cubic BAs (F-43m), -0.8% biaxial strain in the (001) plane; DFT (PBEsol); volume 13.4 Å³/atom; vs measured: unstrained BAs (F-43m): volume 13.63 Å³/atom (diffraction)
HfNbO4 (P-4m2), +1.5% uniaxial strain along [100], other dimensions held; r2SCAN meta-GGA; density of states within about 0.2 eV of the Fermi level 0.659 states/eV per atom
PtNiAl3 (P3m1), -1.5% (11-20) biaxial strain, out-of-plane dimension fixed; PET-OMat-S (machine-learned potential); energy relative to the unstrained cell 7.524 meV/atom; mean in-plane stress, positive in tension -5.522 GPa
zinc tin arsenide (P-4m2); PET-OMat-S (machine-learned potential); formation energy -0.19 eV/atom; vs measured: ZnSnAs2 (I-42d): formation enthalpy -58.6 kJ/mol
Sn2CGe (P-6m2); rev-vdW-DF2; density 6.285 g/cm³; mean distance to the nearest neighbour 2.501 Å; lattice constant a 4.547 Å; lattice constant c 4.753 Å; mean distance from the Sn site to its 3 nearest neighbours 2.542 Å
MoTaN2 (P63/mmc); MACE-MPA-0 (machine-learned potential); bulk modulus 423 GPa
LuZn3PAs2 (P-6m2), -0.5% axial strain in the [0001] direction; DFT-LDA; volume 23.5 Å³/atom
PtIrGeSi (P4mm); PET-OMat-S (machine-learned potential); bulk modulus 183 GPa